La3Y9Sc7Ga12SbO48 (R3) by r2SCAN -> calculated least direct gap 2.18 eV
Pt5Hf4SnS20 (C2/m) by r2SCAN+rVV10 -> bulk modulus 41 GPa
ScGa(BO3)2 (R-3), temperature: 300, mass of: Ga, mass: 27.0 by Boltzmann equation in the hybrid HSE06, with Ga's mass set to 27 -> share of the lattice thermal conductivity that is tunnelling between modes at 300 K by the Boltzmann equation in HSE06, with one element's mass changed 2.08 %, share of the heat-carrying phonons' scattering that is by four-phonon collisions at 300 K by the Boltzmann equation in HSE06, with one element's mass changed 3.6 %, free path beyond which half of the heat is carried at 300 K by the Boltzmann equation in HSE06, with one element's mass changed 34.0 nm, lattice thermal conductivity along a at 300 K by the Boltzmann equation in HSE06, with one element's mass changed 18.97 W/(m K), lattice thermal conductivity along b at 300 K by the Boltzmann equation in HSE06, with one element's mass changed 18.97 W/(m K), lattice thermal conductivity along c at 300 K by the Boltzmann equation in HSE06, with one element's mass changed 17.70 W/(m K)
HgGa2O4 (Fd-3m), temperature: 300 by Boltzmann equation in PET-MAD, on a structure that the potential relaxed and DFT didn't -> mean lattice thermal conductivity at 300 K by the Boltzmann equation in a learned potential 2.87 W/(m K), lattice thermal conductivity in its best direction at 300 K by the Boltzmann equation in a learned potential 2.87 W/(m K), lattice thermal conductivity in its worst direction at 300 K by the Boltzmann equation in a learned potential 2.87 W/(m K), ratio of the best direction's lattice thermal conductivity to the worst's at 300 K by the Boltzmann equation in a learned potential 1.00, mean lattice thermal conductivity with one isotope of each element at 300 K by the Boltzmann equation in a learned potential 2.88 W/(m K), mean width of the phonons, as a share of their frequency, at 300 K by the Boltzmann equation in a learned potential 3.50 %
TaBe2 (Fd-3m) by PBEsol -> shear modulus 124 GPa, Young's modulus 301 GPa
Ba6O (R-3) by r2SCAN+rVV10 -> shear modulus 6 GPa, Young's modulus 15 GPa
Sc3MgN (Pm-3m) by r2SCAN -> density 3.11 g/cm³, energy above competing phases -1 meV/atom, states at Fermi level 0.77 per eV per atom
LiTi3N4 (C2/m) by r2SCAN -> net moment 0.00 μB/atom
CsNa3Ga4Sb16 (Pm) by HSE06 -> calculated least direct gap 0.72 eV
Cd3Se2S (Cc), (13-3) surface plane by r2SCAN+rVV10 -> surface energy 0.51 J/m2
Li3LaBi2Te2O12 (I41/acd), temperature: 300 by Boltzmann equation in r2SCAN -> mean lattice thermal conductivity at 300 K by the Boltzmann equation in r2SCAN 0.96 W/(m K), lattice thermal conductivity in its worst direction at 300 K by the Boltzmann equation in r2SCAN 0.93 W/(m K), ratio of the best direction's lattice thermal conductivity to the worst's at 300 K by the Boltzmann equation in r2SCAN 1.10, mean width of the phonons, as a share of their frequency, in r2SCAN at 300 K 7.9 %, share of the lattice thermal conductivity that is tunnelling between modes in r2SCAN at 300 K 73 %
Ti4In2CN (P-3m1) by PBEsol -> shear modulus 102 GPa, Young's modulus 247 GPa
Na2AgBi (Cmcm) by HSE06 -> calculated least direct gap 1.02 eV
CoMoTe4 (P3m1) by r2SCAN+rVV10 -> bulk modulus 48 GPa
BaSn2(OH)6 (R-3) by HSE06 with spin-orbit coupling where it matters, at 300 K -> density-of-states mass of the holes in HSE06 1.03 mₑ
CClF3 (R3m), (11-23) surface plane by r2SCAN+rVV10 -> surface energy 0.09 J/m2
alpha-AlAsO4 by r2SCAN -> bulk modulus 34 GPa; vs observed: bulk modulus = 36 GPa (low-quartz type, single crystal, single-crystal X-ray diffraction in diamond-anvil cell)
LaZn2Ga2 (I4/mmm) by PBEsol -> net moment 0.00 μB/atom
Pb6Lu2O9 (Cccm) by r2SCAN with independent particles and HSE06's gap -> Abbe number 11.9, spread of the onset of absorption between polarisations 0.58 eV, electronic permittivity by independent particles 5.29, limiting solar efficiency of a film 500 nm thick 5.2 %, absorption coefficient at 589 nm 0.00 per μm
SrNb2N4 (P21/m) by HSE06 -> calculated least direct gap 3.08 eV, density 5.50 g/cm³
BeCdGe2P4 (I-4) by HSE06 -> calculated least direct gap 2.01 eV, density 4.08 g/cm³, energy above competing phases 46 meV/atom
SnWO4 (I41/a) by HSE06 -> calculated least direct gap 3.39 eV; vs observed: SnWO4 (β, P213): band gap = 2.7 eV (approximate)
NbVO4 (I41md) by r2SCAN+U -> density 5.19 g/cm³, energy above competing phases 5 meV/atom
MgRhBi (I4/mmm) by r2SCAN+rVV10, with independent particles -> film's extinction coefficient k at 193 nm 2.24, film's refractive index n at 193 nm 1.52, thickness for an optical density of 3 at 193 nm 49 nm